Computed values

pyrochlore Y2Ti2O7 in Fd-3m / r²SCAN+D3 / volume: 11.6 Å³/atom [experiment: volume 11.70 Å³/atom (293 K, diffraction)]